Simulation summary

formula	symmetry	case	observed	theory	V/N [Å³/atom]
MoS8Ta2W	Pmm2, no. 25	-2% biaxial strain in the (010) plane	-	PBE+D3(BJ)	17
AlGa5N6	P31m, no. 157	+1.5% biaxial strain in the (0001) plane	-	PET-OMat-S (machine-learned potential)	12
Hg2PdZn	Pmm2, no. 25	+1.5% biaxial strain in the (001) plane	-	DFT (PBEsol)	18
IrRu3	P-3m1, no. 164	-	-	DFT (PBEsol)	14
CNTi2	Pmmn, no. 59	-0.8% uniaxial strain along [010]	-	GFN1-xTB (tight binding)	9
AgCrF6K	Imma, no. 74	-	-	PBE+U	16
C6MoTa4W	P3m1, no. 156	-	-	DFT (PBEsol)	11
calcite-type strontium carbonate	-	-1.5% uniaxial strain along [1-100]	unstrained SrCO3 (Pnma): volume 12.84 Å³/atom (diffraction)	DFT (PBEsol)	14